DFT results

Calculations on tetragonal Mo2RuB2 (space group P4/mbm, #127) with DFT-r2SCAN yield a volume of 11.1 Å³/atom. With r2SCAN+rVV10, we obtain for PrSeBr (space group P21/c) a volume of 31.2 Å³/atom. Calculations on tetragonal CuAlOSe (space group P4/nmm, #129) with DFT-HSE06 yield a volume of 13.5 Å³/atom. As measured, Na5AgGe2S7 (C2/c) has a volume of 22.52 Å³/atom (296 K, diffraction). Calculations on monoclinic Na5AgGe2S7 (space group C2/c, #15) with DFT-r2SCAN yield a volume of 22.3 Å³/atom. With DFT-r2SCAN, we obtain for monoclinic Rb2NaAu2 (space group C2/c, #15) a volume of 35.3 Å³/atom. With r2SCAN+rVV10, we obtain for YCuTe2 (space group I-42d) a volume of 32.6 Å³/atom. In the lab, LaTaO4 (Pbca) shows a volume of 13.66 Å³/atom (diffraction). Calculations on orthorhombic LaTaO4 (space group Pbca, #61) with HSEsol yield a volume of 13.5 Å³/atom. With r2SCANh, we obtain for monoclinic Lu7BiTa8O32 (space group C2, #5) a volume of 12.0 Å³/atom.